[DFT-LDA] NiAgIn₃ (P3m1, #156), (112̄0) surface, 4.6 Å thick film: near-Fermi-level density of states (DOS, window half-width ≈ 0.2 eV) = 0.588 states/eV per atom
[GGA-PBEsol] ZrTi2N3 (I4/mmm): cell parameter a = 3.080 Å, lattice constant c = 13.01 Å
[GGA-PBE] B1 scandium nitride, Zr_Sc, 1 out of 16: substitution energy E_sub = -0.30 eV
[GGA-PBE] RuIn₃ (P4₂/mnm, #136): cell parameter a = 7.078 Å, lattice constant c = 7.356 Å, density = 8.030 g/cm^3, mean NN distance = 2.692 Å, shortest nearest-neighbor distance = 2.677 Å; vs measured: a = 6.995, c = 7.236 Å (powder X-ray diffraction)